formula & symmetry & case & experimental value & method & remark & result \\
\hline
hexagonal Ca$_3$Si$_5$ & P$\bar{6}$2m & - & - & HSE06 & - & density of states N(E) averaged over approximately E$_F$ ± 0.2 eV 0.309 states/eV per atom; Hill shear modulus 41.20 GPa; VRH Young's modulus 97.99 GPa; elastic constant C$_{11}$ 114.0 GPa; elastic constant C$_{12}$ 21.25 GPa; elastic constant C$_{13}$ 25.95 GPa \\
orthorhombic NbTaWMo & Cmm2 & - & NbTaWMo (alloy, Im-3m): Young's modulus = 220 GPa (296 K, static compression test) & PBEsol & - & density of states N(E) averaged over approximately E$_F$ ± 0.2 eV 0.668 states/eV per atom; average electron speed at the Fermi level 6.009 10⁵ m/s; Hill shear modulus 87.61 GPa; VRH Young's modulus 235.0 GPa; intraband plasma frequency ω$_p$ (isotropic average) 7.468 eV; direction-averaged ρλ 7.236 10⁻¹⁶ Ω m² \\
infinite-layer CaCuO$_2$ & - & +1% uniaxial strain along [100] & - & r²SCAN & - & density of states N(E) averaged over approximately E$_F$ ± 0.2 eV 0.174 states/eV per atom; average electron speed at the Fermi level 6.773 10⁵ m/s; E(ε) − E(0) 0.877 meV per atom; longitudinal stress in uniaxial tension (+) or compression (−) 2.388 GPa \\
CaRh2TlGe & I4mm & at 5 GPa & - & HSE12s & - & density of states N(E) averaged over approximately E$_F$ ± 0.2 eV 0.312 states/eV per atom \\
MoCoRh5Ga & Pmmm & - & - & PBEsol+SOC & - & density of states N(E) averaged over approximately E$_F$ ± 0.2 eV 0.795 states/eV per atom \\
tetragonal Ru$_3$ZnSi$_2$ & P4/mmm & - & - & SCAN & - & density of states N(E) averaged over approximately E$_F$ ± 0.2 eV 0.597 states/eV per atom \\
trigonal Hf$_3$S$_2$Se$_3$Te & P3m1 & - & - & rVV10 & - & density of states N(E) averaged over approximately E$_F$ ± 0.2 eV 0.209 states/eV per atom; Hill shear modulus 21.98 GPa; VRH Young's modulus 54.48 GPa; elastic constant C$_{11}$ 106.0 GPa; elastic constant C$_{12}$ 20.89 GPa; elastic constant C$_{13}$ 12.10 GPa \\
cubic TiIr$_3$ & Pm$\bar{3}$m & on the lattice of TiNi3 & - & PBEsol & - & density of states N(E) averaged over approximately E$_F$ ± 0.2 eV 0.460 states/eV per atom; average electron speed at the Fermi level 6.782 10⁵ m/s; intraband plasma frequency ω$_p$ (isotropic average) 7.847 eV; direction-averaged ρλ 6.316 10⁻¹⁶ Ω m² \\
trigonal Hf$_2$SSe$_2$Te & P3m1 & +1.5% uniaxial strain along [11-20], other dimensions held & - & HSE06+D3(BJ) & - & density of states N(E) averaged over approximately E$_F$ ± 0.2 eV 0.122 states/eV per atom; E(ε) − E(0) 2.032 meV per atom; longitudinal stress in uniaxial tension (+) or compression (−) 1.715 GPa \\
tetragonal MoMnFeAl & P4mm & +3.6% biaxial strain in the (100) plane, other dimensions held & - & r²SCAN & - & density of states N(E) averaged over approximately E$_F$ ± 0.2 eV 0.383 states/eV per atom; average electron speed at the Fermi level 2.592 10⁵ m/s; E(ε) − E(0) 49.50 meV per atom; mean in-plane stress (negative in compression) 16.35 GPa \\
monoclinic Co$_2$Fe$_3$ & C2/m & - & - & PBEsol+SOC & - & density of states N(E) averaged over approximately E$_F$ ± 0.2 eV 0.822 states/eV per atom; highest spin moment of any atom 2.528 μB; largest orbital moment magnitude on any atom 0.073 μB \\
tetragonal Zr$_2$Cu$_2$GeSiP$_2$ & P$\bar{4}$m2 & - & - & r2SCAN+D3(BJ) & - & density of states N(E) averaged over approximately E$_F$ ± 0.2 eV 0.134 states/eV per atom \\
Ta$_2$AlC MAX phase & P6$_3$/mmc & -1.2% biaxial strain in the (10-10) plane & - & PBEsol & - & density of states N(E) averaged over approximately E$_F$ ± 0.2 eV 0.336 states/eV per atom; E(ε) − E(0) 5.139 meV per atom; mean in-plane stress (negative in compression) -4.883 GPa \\
rhombohedral Y$_3$C$_2$ & R$\bar{3}$m & - & - & optB88-vdW & - & density of states N(E) averaged over approximately E$_F$ ± 0.2 eV 0.355 states/eV per atom \\
trigonal Cu$_3$Ir$_4$Pb$_2$ & P$\bar{3}$m1 & - & - & BLYP & doubtful: it relaxed to a cell whose proportions differ from the given one's by over 8% & density of states N(E) averaged over approximately E$_F$ ± 0.2 eV 0.696 states/eV per atom \\
tetragonal BaCaMg & I4mm & - & - & MS1 & - & density of states N(E) averaged over approximately E$_F$ ± 0.2 eV 1.081 states/eV per atom; average electron speed at the Fermi level 3.321 10⁵ m/s \\
tetragonal ZrIr$_2$Zn & P4/mmm & +1.5% biaxial strain in the (110) plane & - & r2SCAN+SOC & - & density of states N(E) averaged over approximately E$_F$ ± 0.2 eV 0.225 states/eV per atom; average electron speed at the Fermi level 5.466 10⁵ m/s; E(ε) − E(0) 8.593 meV per atom; mean in-plane stress (negative in compression) 5.895 GPa \\
tetragonal TiCoAl$_2$ & P4/mmm & - & - & mBEEF & - & density of states N(E) averaged over approximately E$_F$ ± 0.2 eV 0.585 states/eV per atom; average electron speed at the Fermi level 3.959 10⁵ m/s; spin polarization P close to the Fermi level -10.08 %; highest spin moment of any atom 1.614 μB \\
tetragonal TiCu$_2$Ni$_2$ & I4/mmm & - & - & r2SCAN+rVV10 & - & density of states N(E) averaged over approximately E$_F$ ± 0.2 eV 0.784 states/eV per atom; spin polarization P close to the Fermi level 24.30 %; highest spin moment of any atom 0.251 μB \\
B2 TiCo & - & +4.5% shear strain between [001] and [110] & - & r²SCAN & - & density of states N(E) averaged over approximately E$_F$ ± 0.2 eV 0.605 states/eV per atom; average electron speed at the Fermi level 4.159 10⁵ m/s; spin polarization P close to the Fermi level 65.86 %; highest spin moment of any atom 1.377 μB; E(ε) − E(0) 7.741 meV per atom; shear stress component 4.101 GPa \\
PtNb2S4Se2 & C2/m & - & - & HSE06+D3(BJ) & - & density of states N(E) averaged over approximately E$_F$ ± 0.2 eV 0.134 states/eV per atom \\
TaNbCu3Ru3 & P4mm & on the lattice of TaNbCu3Al3 & - & r²SCAN & - & density of states N(E) averaged over approximately E$_F$ ± 0.2 eV 0.734 states/eV per atom \\
rhombohedral Sn$_4$SSe$_2$Te & R3m & on the lattice of Ge4SSe2Te & - & SOGGA11 & doubtful: it relaxed to a cell whose proportions differ from the given one's by over 8% & density of states N(E) averaged over approximately E$_F$ ± 0.2 eV 0.159 states/eV per atom \\
cubic PtRuAl$_2$ & Fm$\bar{3}$m & on the lattice of PtNiAl2 & - & GAM & - & density of states N(E) averaged over approximately E$_F$ ± 0.2 eV 0.305 states/eV per atom; average electron speed at the Fermi level 4.685 10⁵ m/s \\
hexagonal ZrN & P6$_3$/mmc & - & - & HSE06 & - & density of states N(E) averaged over approximately E$_F$ ± 0.2 eV 0.224 states/eV per atom; average electron speed at the Fermi level 7.902 10⁵ m/s \\
hexagonal Mg$_3$Sc$_3$Pt$_2$ & P$\bar{6}$2m & - & - & MS-PBEl & doubtful & density of states N(E) averaged over approximately E$_F$ ± 0.2 eV 0.700 states/eV per atom \\
hexagonal Mg$_3$Ir$_2$PdIn$_3$ & P$\bar{6}$2m & - & - & r²SCAN & - & density of states N(E) averaged over approximately E$_F$ ± 0.2 eV 0.394 states/eV per atom \\
tetragonal Cu$_2$HgPbS$_4$ & I$\bar{4}$2m & - & - & PBEsol & - & density of states N(E) averaged over approximately E$_F$ ± 0.2 eV 0.295 states/eV per atom \\
tetragonal AgRu$_7$ & P4/mmm & - & - & PBEsol & - & density of states N(E) averaged over approximately E$_F$ ± 0.2 eV 1.010 states/eV per atom; Hill shear modulus 155.0 GPa; VRH Young's modulus 392.7 GPa; elastic constant C$_{11}$ 568.9 GPa; elastic constant C$_{12}$ 90.50 GPa; elastic constant C$_{13}$ 201.2 GPa \\
tetragonal PdCo$_8$ & I4/mmm & +3% biaxial strain in the (001) plane, other dimensions held & - & r²SCAN & - & density of states N(E) averaged over approximately E$_F$ ± 0.2 eV 0.724 states/eV per atom; spin polarization P close to the Fermi level -61.47 %; highest spin moment of any atom 2.027 μB; E(ε) − E(0) 24.32 meV per atom; mean in-plane stress (negative in compression) 10.69 GPa \\
orthorhombic MoP & Pnma & - & - & MS1 & - & density of states N(E) averaged over approximately E$_F$ ± 0.2 eV 0.433 states/eV per atom; energy per atom referenced to the WC-type structure 64.57 meV per atom \\
NiAs-type SnCu & - & +1.2% biaxial strain in the (10-10) plane & - & PBEsol & - & density of states N(E) averaged over approximately E$_F$ ± 0.2 eV 0.333 states/eV per atom; average electron speed at the Fermi level 11.46 10⁵ m/s; E(ε) − E(0) 2.323 meV per atom; mean in-plane stress (negative in compression) 1.650 GPa \\